YSc3In2N6 (P3m1), phosphorus-for-nitrogen substitution (site 1 of 6), 1 out of 24 by GGA-PBEsol => calculated widest gap near the Fermi level 0.297 eV, calculated gap between filled and empty levels 0.297 eV
RbAuI4O12 (P1), neutral oxygen vacancy (site 3 of 6), 36 atoms/cell by HSE06 hybrid DFT => calculated widest gap near the Fermi level 2.702 eV, calculated gap between filled and empty levels 2.702 eV; vs experiment: undoped RbAuI4O12 (C2): band gap = 2.5 eV
In2Ga2PAs3 (C2), neutral gallium vacancy, 32 atoms/cell by r2SCAN meta-GGA => calculated widest gap near the Fermi level 0.654 eV, calculated gap between filled and empty levels 0.000 eV
ScAs3S6 (P21/m), silicon-for-arsenic substitution (site 3 of 3), 1 out of 12 by SCAN+rVV10 => calculated widest gap near the Fermi level 0.523 eV, calculated gap between filled and empty levels 0.205 eV